First-principles data

Crystal  Symmetry  Functional  Volume [Å³/atom]  observed
Sr3Mg9As8  P-3m1  DFT-r2SCAN  24  -
Gd5Mn2O12  C2/m, no. 12  DFT-PBE  13  -
NaBaTa2O6  Fm-3m  DFT-r2SCAN  13  -
BaPb3Pd2  P6/mmm, no. 191  DFT-r2SCAN  27  -
MnMoP  P21/m, no. 11  DFT-r2SCAN  14  -
cubic calcium metagermanate perovskite  -  r²SCAN+rVV10  10  CaGeO3 (Pnma): volume = 10.32 Å³/atom (diffraction)
Fe2Mo Laves phase  -  DFT-r2SCAN  13  -
MnPS4  C2/m, no. 12  r²SCAN+rVV10  21  -